DFT results

We ran a learned potential, on a structure that the potential relaxed and DFT didn't on MnO₃Se in R3c and found that its equilibrium volume V0 from ML force field relaxation only (no DFT relaxation) is 12.51 Å^3/atom, its MLIP formation energy (MLIP-relaxed structure, no DFT relaxation) is -1.394 eV per atom and its ML-potential decomposition energy (negative if stable, structure relaxed by the potential and not by DFT) is 107 meV per atom. Measurements on MnO3Se (P21/c) find a volume of 14.76 Å³/atom (293 K, diffraction). Measurements on MnO3Se (amorphous) find a formation enthalpy of -165.9 kcal/mol (298 K, solution calorimetry).
When BBe₂Mn₃W₃ in P6̄2m is calculated with a learned potential, on a structure that the potential relaxed and DFT didn't, the equilibrium volume V0 from ML force field relaxation only (no DFT relaxation) is 10.91 Å^3/atom, the MLIP formation energy (MLIP-relaxed structure, no DFT relaxation) is -0.198 eV per atom and the ML-potential decomposition energy (negative if stable, structure relaxed by the potential and not by DFT) is 2 meV per atom.
When DyIr₃Sn₂ in P6/mmm is calculated with a learned potential, on a structure that the potential relaxed and DFT didn't, the equilibrium volume V0 from ML force field relaxation only (no DFT relaxation) is 19.13 Å^3/atom, the MLIP formation energy (MLIP-relaxed structure, no DFT relaxation) is -0.415 eV per atom and the ML-potential decomposition energy (negative if stable, structure relaxed by the potential and not by DFT) is 199 meV per atom.
We ran a learned potential, on a structure that the potential relaxed and DFT didn't on Cu3MoO6 in R-3 and found that its equilibrium volume V0 from ML force field relaxation only (no DFT relaxation) is 10.87 Å^3/atom, its MLIP formation energy (MLIP-relaxed structure, no DFT relaxation) is -1.014 eV per atom and its ML-potential decomposition energy (negative if stable, structure relaxed by the potential and not by DFT) is 249 meV per atom.